DFT-r2SCAN run on Ca1 I4 Tl2 (C2/m), at 3 GPa finished: softest optical mode frequency at q = 0 (negative if unstable) = 23.00 cm^-1, average high-frequency dielectric constant = 5.352, long-wavelength index of refraction (isotropic average) = 2.313
PET-OMAD-S (machine-learned potential) run on rhombohedral LaCuO3, -1% biaxial strain in the (10-10) plane finished: V/N = 11 Å³ per atom; vs expt.: unstrained LaCuO3 (R-3c): volume = 11.54 Å³/atom (diffraction)
DFT-PBEsol run on Re5Ga (Cmmm), +1.5% biaxial strain in the (100) plane finished: density of electronic states g(E) within roughly 0.2 eV on either side of the Fermi level = 1.007 states/eV per atom, strain energy per atom = 7.654 meV per atom, average in-plane stress (tensile positive) = 5.398 GPa
DFT-r2SCAN run on Cu1 Hf1 Ni1 Pd1 (Pmmm) finished: crystal density = 11.84 g cm⁻³, average nearest-neighbor distance ⟨d_NN⟩ = 2.631 Å, lattice parameter along the a axis = 3.635 Å, b-axis length = 3.804 Å, cell parameter along the c axis = 4.129 Å, average nearest-neighbor distance at the 12-coordinate Pd site = 2.730 Å
PET-OMat-S (machine-learned potential) run on Ag2 Ba1 Ge1 S1 Se3 (P1), +1% uniaxial strain along [100] finished: V/N = 27 Å³ per atom
DFT-HSE06 run on Mg1 Rb1 Sb1 (P4/nmm) finished: computed VBM–CBM gap = 1.6 eV
SOGGA run on As1 Mg2 P3 Sn2 (C2) finished: softest optical mode frequency at q = 0 (negative if unstable) = 69.23 cm^-1
GAM run on c-ZrO2 (remark: without LO-TO splitting) finished: ω_max(Γ) = 540 cm^-1; vs expt.: ZrO2 (monoclinic, P21/c): highest zone-centre phonon = 753 cm⁻¹ (powder, Raman spectroscopy)
DFT-r2SCAN run on O1 Si1 Sr3 (Imma) finished: hole conductivity effective mass (directional harmonic mean) = 0.137 m_e, highest phonon frequency at q = 0 for the cell used in the calculation = 352.7 cm^-1
DFT-r2SCAN run on Al1 In2 N4 Sc1 (R-3m) finished: crystal density = 6.579 g cm⁻³, average nearest-neighbor distance ⟨d_NN⟩ = 2.211 Å, lattice parameter along the a axis = 3.174 Å, cell parameter along the c axis = 31.04 Å, average nearest-neighbor distance at the 6-coordinate Al site = 2.136 Å
TASK run on Y2PtO2 (I4/mmm) finished: computed minimum vertical band gap = 0.842 eV
PET-OMAD-S (machine-learned potential) run on Be2 S1 Se1 (Cmmm) finished: bulk modulus K = 79 GPa
r2SCAN+rVV10 run on Fe1 Mo3 V4 (Fmmm) finished: V/N = 14 Å³ per atom
MACE-MPA-0 (machine-learned potential) run on Hf2 N4 Nb1 V1 (P3m1) finished: softest optical mode frequency at q = 0 (negative if unstable) = 89.43 cm^-1
DFT-PBEsol run on Rh2Pt (Immm) finished: density of electronic states g(E) within roughly 0.2 eV on either side of the Fermi level = 1.579 states/eV per atom, mean Fermi velocity ⟨v_F⟩ = 4.077 10⁵ m/s, intraband plasma frequency ω_p (isotropic average) = 8.906 eV, ρ_0λ averaged over transport directions = 3.406 10⁻¹⁶ Ω m²
SOGGA run on Hg2 Mg1 Te3 (I-4m2) finished: Voigt–Reuss–Hill shear modulus = 12.75 GPa, Young's modulus (Voigt–Reuss–Hill average) = 34.65 GPa, c11 = 63.83 GPa, c12 = 24.94 GPa, c13 = 35.48 GPa